Calculated properties

compound, symmetry, system, theory, remark, result, experimental value
Se1 Ta1 Te1, "P6̄m2, No. 187", -, rev-vdW-DF2, -, V/N 24.4 Å³ per atom, -
Cr1 Mo1 O5 S1, "Pm, No. 6", -1.5% equibiaxial strain in (001), PBE+D3(BJ), -, V/N 16.8 Å³ per atom, -
Hf1 O8 Sn3, "Cmmm, No. 65", -, CHGNet 0.3.0 (machine-learned potential), -, V/N 11.2 Å³ per atom, -
Cs2 I6 Li1 Sb1, "Fm3̄m, No. 225", at a pressure of 6 GPa, DFT-HSE06, -, calculated energy gap 1.95 eV, -
I2 Lu1, "Fm3̄m, No. 225", -, DFT-PBEsol, -, density of states within about 0.2 eV of the Fermi energy 0.769 states/eV per atom; ⟨vF⟩ 4.340 10⁵ m/s; direction-averaged Drude plasma frequency 3.858 eV; mean ρ0 × λ over crystal directions 17.03 10⁻¹⁶ Ω m², -
Al1 As1 In2 Sb2, "Imm2, No. 44", +3.6% equibiaxial strain in (100), PBE+D4, -, energy difference ΔE with respect to the unstrained lattice 22.99 meV per atom; mean in-plane stress (negative in compression) 3.160 GPa, -
Si1 Ta1 Zr1, "Pnma, No. 62", -, AM05, -, density of states within about 0.4 eV of the Fermi energy 0.547 states/eV per atom, -
CdGeSe2, -, sheet, DFT (LDA), doubtful, ionization potential (IP) 6.00 eV, -
Mo2SSe2Te, P3m1, at 6 GPa, PET-OMAD-S+D3(BJ) (machine-learned potential), -, V/N 17.8 Å³ per atom, -
L10 NiFe, P4/mmm, -, DFT-r2SCAN, -, net spin moment 1.71 Bohr magnetons per atom, "NiFe (alloy, Fm-3m): saturation moment per atom = 1.64 μB (magnetic induction)"
Mo1 S1 Se1, -, 2D sheet, DFT-HSE06, doubtful, CBM depth below vacuum 3.66 eV, -
Se1 Zn1, "P3m1, No. 156", -, revPBE, -, direction-averaged hole mass mh (harmonic mean) 0.253 m_0, Se1 Zn1 (F-43m): hole mass = 0.6 m_e (density-of-states)
cubic CdS, "F4̄3m, No. 216", -, PET-OMat-S (machine-learned potential), -, V/N 26.1 Å³ per atom, volume = 24.81 Å³/atom (diffraction)
Hf1 Pt1 Si1, "Pnma, No. 62", -, DFT-PBEsol, -, frequency of the lowest Γ-point optical mode (negative values denote imaginary frequencies) 72.66 cm-1, -
Ni3 Pd1, "R3̄m, No. 166", -, WC, -, net spin moment 0.58 Bohr magnetons per atom, "Ni0.75Pd0.25 (alloy, Fm-3m): saturation moment per atom = 0.59 μB"
diamond cubic Si, "Fd3̄m, No. 227", -, SCC-DFTB (tight binding), -, Hill-averaged shear modulus GH 61.96 GPa; Hill Young's modulus EH 153.5 GPa; total energy with respect to the C2/m structure -97.72 meV per atom; Poisson's ratio νH in the Hill approximation 0.238; Vickers hardness HV from an empirical formula 9.356 GPa, "shear modulus = 66.5 GPa, Young's modulus = 165 GPa (bulk), Poisson's ratio = 0.23 (substrate), microindentation hardness = 1100 kgf/mm² (293 K, as cast)"